First-principles data

DFT-PBEsol gives tetragonal Co<sub>2</sub>OS (space group #122) (remark: not the ground state; doubtful) a heat of formation of -0.55 eV/atom.
hybrid DFT (HSE06) gives cubic Cr<sub>7</sub>Ge (space group #200) a heat of formation of 0.97 eV/atom.
DFT (r2SCAN) gives cubic NbAu<sub>2</sub>Zn (space group #225) a heat of formation of -0.07 eV/atom.
DFT-PBEsol predicts that trigonal SbNi<sub>8</sub>CuSn<sub>2</sub> (space group #156) has a heat of formation of -0.13 eV/atom.
hybrid DFT (HSE06) gives orthorhombic Cs<sub>2</sub>ZnS<sub>2</sub> (space group #72) (remark: doubtful: it includes the strain energy of another functional's geometry) a heat of formation of -1.15 eV/atom.
MACE-MPA-0 (machine-learned potential) predicts that hexagonal LaCeCu<sub>2</sub>Ge<sub>2</sub> (space group #187) has a heat of formation of -0.63 eV/atom.
SevenNet-l3i5 (machine-learned potential) gives rhombohedral KInBr<sub>3</sub> (space group #148) a heat of formation of -1.28 eV/atom.
vdW-DF3-opt2 gives Ga4PAsBiSb (space group Pm) (remark: doubtful: it includes the strain energy of another functional's geometry) a heat of formation of -0.12 eV/atom.
PET-OMat-S (machine-learned potential) gives tetragonal Ag<sub>8</sub>Ni (space group #139) a heat of formation of 0.07 eV/atom.
MACE-MPA-0 (machine-learned potential) predicts that orthorhombic MnFe<sub>5</sub>Pd<sub>2</sub> (space group #47) has a heat of formation of 0.07 eV/atom.
DFT-PBEsol gives orthorhombic CaPdSn<sub>4</sub> (space group #63) a heat of formation of -0.46 eV/atom.
hybrid DFT (HSE06) predicts that tetragonal La<sub>2</sub>Pt<sub>5</sub>Si<sub>2</sub> (space group #123) has a heat of formation of -1.17 eV/atom.
DFT (r2SCAN) gives monoclinic Li<sub>2</sub>InGa<sub>4</sub> (space group #12) (remark: doubtful: it includes the strain energy of another functional's geometry) a heat of formation of -0.10 eV/atom.
DFT-PBEsol predicts that Cu2ZnSnS4 (space group P-42m) has a heat of formation of -0.49 eV/atom. When Cu2ZnSnS4 (I-4) is measured, the formation enthalpy is -467.6 kJ/mol.
PET-OMAD-S (machine-learned potential) predicts that PdGa2Br4Cl2 (space group I4/mmm) has a heat of formation of -0.49 eV/atom.
DFT (r2SCAN) gives orthorhombic Na<sub>2</sub>CuBr<sub>4</sub> (space group #65) a heat of formation of -1.27 eV/atom.